Calculations on a two-dimensional (2D) nanosheet of WSeTe with GGA-PBE yield a nearest-neighbor distance averaged over all atoms of 2.620 angstrom, a thickness t measured between outermost atomic centres of 3.499 angstrom, a unit cell dimension a of 3.438 angstrom and an average nearest-neighbor distance at the 6-coordinate W site of 2.648 angstrom.

Calculations on WMoTe$_{4}$ in Pmmn (under uniaxial strain of +1.5% in the [001] direction, other dimensions fixed) with rVV10 yield a nearest-neighbor distance averaged over all atoms of 2.769 angstrom, a shortest bond length from Mo to its first coordination sphere of 2.767 angstrom and a maximum distance from Mo to its first-shell neighbors of 2.782 angstrom.

With r²SCAN, we obtain for GeY$_{2}$Te$_{4}$ in I$\bar{4}$m2 a volume of 32.5 Å³ per atom.

Calculations on Ca2ZrSnO6 in I4/m with r²SCAN yield a volume of 12.9 Å³ per atom.

With PBE+D3(BJ), we obtain for Hf$_{3}$VS$_{8}$ in P2/m a total magnetic moment per atom of 0.08 μB per atom.

Calculations on a two-dimensional (2D) nanosheet of Sn$_{2}$Ge$_{2}$Se$_{5}$S$_{3}$ (biaxial in-plane strain ε = -2.4%) with GGA-PBEsol yield a nearest-neighbor distance averaged over all atoms of 2.487 angstrom, a thickness t measured between outermost atomic centres of 3.170 angstrom, a shortest bond length from S to its first coordination sphere of 2.407 angstrom and a maximum distance from S to its first-shell neighbors of 2.548 angstrom.

With PBEsol+U, we obtain for TiO$_{2}$ in P4$_{2}$/nmc a volume of 9.7 Å³ per atom. When TiO2 (P42/mnm) is measured, the volume is 10.38 Å³/atom (diffraction).

With MACE-MPA-0 (machine-learned potential), we obtain for HfSn$_{3}$O$_{8}$ in R$\bar{3}$m a volume of 11.0 Å³ per atom.